Compound & Symmetry & Case & Functional & Remark & Highest-frequency Γ mode without LO–TO splitting [1/cm] & expt. \\
\hline
Ga5PAsSb3 & R3m & - & r2SCAN & without LO-TO splitting & 346 & - \\
Al$_{3}$As$_{2}$Sb & I-4m2 & +1.5% biaxial strain in the (110) plane & r2SCAN & without LO-TO splitting & 371 & - \\
LiCa2AsO & P4/mmm & - & PBEsol & without LO-TO splitting & 415 & - \\
TiZn2Ga & P4/mmm & - & HSE12s+SOC & without LO-TO splitting & 279 & - \\
Mg$_{4}$STe$_{3}$ & Amm2 & - & r2SCAN & without LO-TO splitting & 304 & - \\
SrTiPt$_{2}$Ga & I-4m2 & -1.5% biaxial strain in the (001) plane, other dimensions held & HSE06 & without LO-TO splitting & 247 & - \\
NbRuSi & P-6m2 & +3% biaxial strain in the (10-10) plane & r2SCAN & without LO-TO splitting & 374 & - \\
Y$_{2}$ZrScP$_{2}$ & Immm & -0.8% biaxial strain in the (001) plane & PET-OMAD-S (machine-learned potential) & without LO-TO splitting & 275 & - \\
fluorite-type NiSi$_{2}$ & - & - & PBEsol & without LO-TO splitting & 331 & - \\
Sn$_{2}$Ge$_{2}$S$_{3}$Se & Cm & - & SevenNet-l3i5 (machine-learned potential) & doubtful: it relaxed to a cell whose proportions differ from the given one's by over 8%; without LO-TO splitting & 253 & - \\
rock-salt BiSe & - & - & LDA & without LO-TO splitting & 112 & BiSe (P-3m1): highest zone-centre phonon 156 cm⁻¹ (single crystal, Raman at room temperature) \\
Cu3ZnGa2 & P4/mmm & - & PET-OMat-S (machine-learned potential) & without LO-TO splitting & 185 & - \\
Li$_{2}$TlPO$_{4}$ & I-42m & - & PET-MAD-S 1.6 (machine-learned potential) & without LO-TO splitting & 965 & - \\
La$_{2}$PdCu & Fm-3m & - & MACE-MPA-0 (machine-learned potential) & without LO-TO splitting & 89 & - \\
ScAlN$_{2}$ & R-3m & at 16 GPa & PBEsol & without LO-TO splitting & 732 & - \\
Al$_{2}$Tl$_{2}$SSe$_{3}$ & P3m1 & -3% biaxial strain in the (0001) plane, other dimensions held & r2SCAN & without LO-TO splitting & 418 & - \\